Computed values

Zn3Ta2O8 in C2/c, Sb substituting for Zn (site 2 of 2), 1 in 6 | DSH (remark: doubtful) | calculated largest eigenvalue gap in the neighborhood of the Fermi level: 2.427 eV; vs experiment: undoped Zn3Ta2O8 (C2/c): band gap = 4.5 eV (powder, UV-Vis diffuse reflectance)
LaScGe2O7 in C2, neutral interstitial O (O_i), 33-atom simulation cell | HSE06 hybrid DFT | calculated largest eigenvalue gap in the neighborhood of the Fermi level: 5.221 eV | calculated HOMO-LUMO energy gap ΔEHL: 5.221 eV